Computed values

formula	space group	case	method	remark	result	observed
Cd2PbLi6O6	No. 148	-	r2SCAN	-	magnetization M 0.0 μB/atom	-
WCu2O4	No. 60	-	r2SCAN	-	E_f -1.5 eV/atom	-
c-Zr3N4	No. 220	-	r2SCAN	-	crystal density 7.04 g/cc; energy relative to competing phases 61 meV/atom; cohesive energy (E_coh) 6.91 eV/atom	density 7.15 g/cm³ (cubic (c-Zr3N4))
TiTa2N3	P63/mmc	-	r2SCAN	-	G 211 GPa; Young's modulus 521 GPa	-
GaZnAgS3	No. 8	-	r2SCAN+rVV10	-	crystal density 4.55 g/cc; energy relative to competing phases 22 meV/atom; cohesive energy (E_coh) 3.55 eV/atom	-
AgThAsO	No. 166	-	r2SCAN	-	calculated direct gap Eg^dir 1.10 eV	-
Ca3Cd2As2Se2	R-3m	neutral Se vacancy	r2SCAN+rVV10	-	change in net spin moment caused by a single vacancy 0.00 μB	-
Sc2NH2	No. 166	-	vdW-DF-cx	-	magnetization M 0.0 μB/atom	-
OsAsP	No. 31	-	r2SCAN	-	crystal density 10.31 g/cc; energy relative to competing phases 3 meV/atom; cohesive energy (E_coh) 5.23 eV/atom	-
Sn3In12Zr5	No. 87	(001) surface	r2SCAN	-	specific surface energy 1.0 J/m²	-
GdSn2TaV8O28	Pc	-	r2SCAN	-	calculated band gap 3.0 eV	-
Ho2Si2O7	No. 14	F(O)	r2SCAN, against HSE06's band edges	4f levels left out	donor ionisation energy (EC − ED) 2.15 eV; acceptor charge transition level referenced to the VBM 4.73 eV; energy depth of the deepest F-related level 2.15 eV	-
Ga7Zn3Ge3N13	No. 173	-	r2SCAN	-	E_f -0.5 eV/atom	-
TiZr3C4	No. 166	(01-18) surface, slab: large	BEEF-vdW, on RPBE's structures	-	ΔE_ads of H* (DFT, BEEF-vdW) -0.62 eV; ΔE_ads of N* (DFT, BEEF-vdW) -0.62 eV; ΔE_H* − ΔE_N* from BEEF-vdW 0.00 eV	-
VSi2	No. 63	-	PBEsol	-	crystal density 4.66 g/cc; energy relative to competing phases 200 meV/atom; N(EF) 0.55 per eV per atom	VSi2 (P6222): density 4.6 g/cm³ (300 K)
Co3Fe2	No. 139	(105) surface	r2SCAN	-	work function 4.9 eV	-
Mn4Co3O14	No. 146	-	r2SCAN+U+rVV10	-	G 49 GPa; Young's modulus 123 GPa	-
Al2NiCa	No. 63	-	r2SCAN	-	bulk modulus 64 GPa	-
AlVOs2	No. 225	(331) surface	r2SCAN	-	specific surface energy 3.5 J/m²	-
K2Ra2BaO4	Cm	-	r2SCAN	-	average volume per atom 24 Å^3/atom	-
Bi4NaS7	No. 166	(0001) surface	r2SCAN+rVV10	-	specific surface energy 0.1 J/m²	-
VNb2Ag2O7F3	No. 4	-	r2SCAN	-	E_f -2.4 eV/atom	-
ZnCuLiGeS4	No. 82	-	HSE06+D3	-	calculated direct gap Eg^dir 2.61 eV; calculated electronic band gap Eg with SOC included 2.61 eV; crystal density 3.80 g/cc; energy relative to competing phases 10 meV/atom	-
Ti2SrBaO6	No. 123	-	HSE06	-	calculated direct gap Eg^dir 3.50 eV	Ti2SrBaO6 (alloy, Pm-3m): smallest direct gap 3.96 eV (film, optical transmittance)